First-principles data

Task: estimate the r²SCAN result for RaOs2O6 (space group Cmcm).
Answer: largest local moment 0.89 Bohr magnetons, magnetization 0.00 T and magnetic energy difference ΔE = E_other − E_FM (lowest-energy other order) -147.6 meV per magnetic atom

Q: What does r²SCAN give for TiMnH₄ (space group R3̄m)?
A: The largest local moment is 3.30 Bohr magnetons, the magnetization is 0.00 T, the modulus of the electron spin polarization P(E_F) is 0.0 % and the magnetic energy difference ΔE = E_other − E_FM (lowest-energy other order) is -163 meV per magnetic atom.

Task: estimate the r²SCAN result for LiMnP (space group P4/nmm).
Answer: largest local moment 3.55 Bohr magnetons, magnetization 0.00 T and magnetic energy difference ΔE = E_other − E_FM (lowest-energy other order) -432 meV per magnetic atom

Q: What does r²SCAN give for FePtSb (space group F4̄3m)?
A: The largest local moment is 3.48 Bohr magnetons, the magnetization is 0.00 T and the magnetic energy difference ΔE = E_other − E_FM (lowest-energy other order) is -197 meV per magnetic atom.

Task: estimate the GGA-PBE result for UWB₄ (space group Cmmm).
Answer: largest local moment 0.77 Bohr magnetons, magnetization 0.18 T, modulus of the electron spin polarization P(E_F) 17 % and magnetic energy difference ΔE = E_other − E_FM (lowest-energy other order) 8 meV per magnetic atom

Q: What does r²SCAN give for Ni₃CoO₄ (space group Pm3̄m)?
A: The largest local moment is 2.54 Bohr magnetons and the magnetization is 0.00 T.

Q: What does r²SCAN give for Li2Cu5S5 (space group P3m1)?
A: The largest local moment is 0.13 Bohr magnetons, the magnetization is 0.03 T and the modulus of the electron spin polarization P(E_F) is 19 %.

Q: What does r²SCAN give for FeAu₃ (space group P4/mmm)?
A: The largest local moment is 3.26 Bohr magnetons, the magnetization is 0.00 T, the modulus of the electron spin polarization P(E_F) is 0.0 % and the magnetic energy difference ΔE = E_other − E_FM (lowest-energy other order) is -67 meV per magnetic atom.
When FeAu3 (alloy, Fm-3m) is measured, the ordered moment is 3 μB (for Fe, SQUID magnetometry) and the saturation moment per atom is 0.725 μB.

Q: What does r²SCAN give for Gd₂Th₃C (space group R3̄m)?
A: The largest local moment is 7.61 Bohr magnetons, the magnetization is 0.00 T, the modulus of the electron spin polarization P(E_F) is 0.0 % and the magnetic energy difference ΔE = E_other − E_FM (lowest-energy other order) is -12 meV per magnetic atom.

Task: estimate the r²SCAN+rVV10 result for BeMnI (space group P3̄m1).
Answer: largest local moment 3.80 Bohr magnetons, magnetization 0.00 T, modulus of the electron spin polarization P(E_F) 0.0 % and magnetic energy difference ΔE = E_other − E_FM (lowest-energy other order) -76 meV per magnetic atom

Task: estimate the r²SCAN result for CoZnGe (space group Cmce).
Answer: largest local moment 0.99 Bohr magnetons, magnetization 0.00 T, modulus of the electron spin polarization P(E_F) 0.0 % and magnetic energy difference ΔE = E_other − E_FM (lowest-energy other order) -5.7 meV per magnetic atom

Q: What does r²SCAN+rVV10 give for Cs₄K₂Ni₂O₇ (space group P1̄)?
A: The largest local moment is 1.87 Bohr magnetons, the magnetization is 0.00 T and the magnetic energy difference ΔE = E_other − E_FM (lowest-energy other order) is -156 meV per magnetic atom.

Task: estimate the r²SCAN result for Li2Ni7 (space group P-31m).
Answer: largest local moment 0.68 Bohr magnetons, magnetization 0.49 T, modulus of the electron spin polarization P(E_F) 65 % and magnetic energy difference ΔE = E_other − E_FM (lowest-energy other order) 11 meV per magnetic atom

Q: What does r²SCAN give for FeNpO4 (space group P2/c)?
A: The largest local moment is 3.80 Bohr magnetons, the magnetization is 0.00 T and the magnetic energy difference ΔE = E_other − E_FM (lowest-energy other order) is -25 meV per magnetic atom.

Q: What does r²SCAN give for MnCr₃S₆ (space group R3)?
A: The largest local moment is 3.79 Bohr magnetons, the magnetization is 0.87 T, the modulus of the electron spin polarization P(E_F) is 100 % and the magnetic energy difference ΔE = E_other − E_FM (lowest-energy other order) is 16.2 meV per magnetic atom.

Q: What does r²SCAN give for Sr₄ZrRu₃O₁₂ (space group P2₁/c)?
A: The largest local moment is 1.13 Bohr magnetons, the magnetization is 0.28 T and the magnetic energy difference ΔE = E_other − E_FM (lowest-energy other order) is 49 meV per magnetic atom.

Task: estimate the r²SCAN result for V₂Ni₃Si (space group P6₃/mmc).
Answer: largest local moment 1.28 Bohr magnetons, magnetization 0.64 T, modulus of the electron spin polarization P(E_F) 2 % and magnetic energy difference ΔE = E_other − E_FM (lowest-energy other order) 10 meV per magnetic atom

Task: estimate the r²SCAN+rVV10 result for V₄Ni₅Sb₅ (space group I4̄).
Answer: largest local moment 1.60 Bohr magnetons, magnetization 0.00 T, modulus of the electron spin polarization P(E_F) 0.0 % and magnetic energy difference ΔE = E_other − E_FM (lowest-energy other order) -8 meV per magnetic atom

Q: What does r²SCAN+U give for Sr₂MoO₄ (space group I4/mmm)?
A: The largest local moment is 0.99 Bohr magnetons, the magnetization is 0.00 T and the magnetic energy difference ΔE = E_other − E_FM (lowest-energy other order) is -84 meV per magnetic atom.

Q: What does r²SCAN+rVV10 give for KNiSe₂ (space group R3̄m) (remark: the magnetic order is undecided)?
A: The largest local moment is 0.89 Bohr magnetons, the magnetization is 0.00 T, the modulus of the electron spin polarization P(E_F) is 0.0 % and the magnetic energy difference ΔE = E_other − E_FM (lowest-energy other order) is -1 meV per magnetic atom.

Q: What does r²SCAN+rVV10 give for Sr₂EuBiO₃ (space group C2)?
A: The largest local moment is 6.09 Bohr magnetons, the magnetization is 0.36 T, the modulus of the electron spin polarization P(E_F) is 100 % and the magnetic energy difference ΔE = E_other − E_FM (lowest-energy other order) is 9 meV per magnetic atom.

Task: estimate the r²SCAN+rVV10 result for MnNiBi (space group P4/nmm).
Answer: largest local moment 3.99 Bohr magnetons, magnetization 0.95 T, modulus of the electron spin polarization P(E_F) 18 % and magnetic energy difference ΔE = E_other − E_FM (lowest-energy other order) 49 meV per magnetic atom

Q: What does GGA-PBE give for UTiSb (space group P4/nmm)?
A: The largest local moment is 2.53 Bohr magnetons, the magnetization is 0.00 T, the modulus of the electron spin polarization P(E_F) is 0.0 % and the magnetic energy difference ΔE = E_other − E_FM (lowest-energy other order) is -17 meV per magnetic atom.

Task: estimate the r²SCAN result for BaPuO3 (space group Pnma) (remark: the magnetic order is undecided).
Answer: largest local moment 3.56 Bohr magnetons, magnetization 0.55 T and magnetic energy difference ΔE = E_other − E_FM (lowest-energy other order) 0.0 meV per magnetic atom

Q: What does r²SCAN give for KCoFeS2 (space group C222)?
A: The largest local moment is 3.11 Bohr magnetons, the magnetization is 0.00 T and the magnetic energy difference ΔE = E_other − E_FM (lowest-energy other order) is -11 meV per magnetic atom.

Q: What does r²SCAN give for LiNiO₂ (space group P2/c)?
A: The largest local moment is 1.61 Bohr magnetons, the magnetization is 0.00 T and the magnetic energy difference ΔE = E_other − E_FM (lowest-energy other order) is -7 meV per magnetic atom.

Q: What does r²SCAN give for CoBe₃ (space group Fm3̄m)?
A: The largest local moment is 0.29 Bohr magnetons, the magnetization is 0.00 T, the modulus of the electron spin polarization P(E_F) is 0.0 % and the magnetic energy difference ΔE = E_other − E_FM (lowest-energy other order) is -1 meV per magnetic atom.

Task: estimate the r²SCAN+rVV10 result for Mn2TlAsTe (space group I4mm).
Answer: largest local moment 3.98 Bohr magnetons, magnetization 0.00 T and magnetic energy difference ΔE = E_other − E_FM (lowest-energy other order) -407 meV per magnetic atom

Task: estimate the r²SCAN+rVV10 result for RbMn₂TcN₄ (space group I4̄2m).
Answer: largest local moment 3.78 Bohr magnetons, magnetization 0.00 T, modulus of the electron spin polarization P(E_F) 0.0 % and magnetic energy difference ΔE = E_other − E_FM (lowest-energy other order) -140 meV per magnetic atom

Task: estimate the r²SCAN+U+rVV10 result for MnCl₃ (space group R3̄).
Answer: largest local moment 4.22 Bohr magnetons, magnetization 0.54 T, modulus of the electron spin polarization P(E_F) 100 % and magnetic energy difference ΔE = E_other − E_FM (lowest-energy other order) 42 meV per magnetic atom

Task: estimate the GGA-PBE result for LiCrGe (space group F-43m).
Answer: largest local moment 3.02 Bohr magnetons, magnetization 0.68 T, modulus of the electron spin polarization P(E_F) 99 % and magnetic energy difference ΔE = E_other − E_FM (lowest-energy other order) 185 meV per magnetic atom

Q: What does GGA-PBE give for TiVTe (space group F-43m)?
A: The largest local moment is 1.70 Bohr magnetons, the magnetization is 0.57 T, the modulus of the electron spin polarization P(E_F) is 99 % and the magnetic energy difference ΔE = E_other − E_FM (lowest-energy other order) is 40 meV per magnetic atom.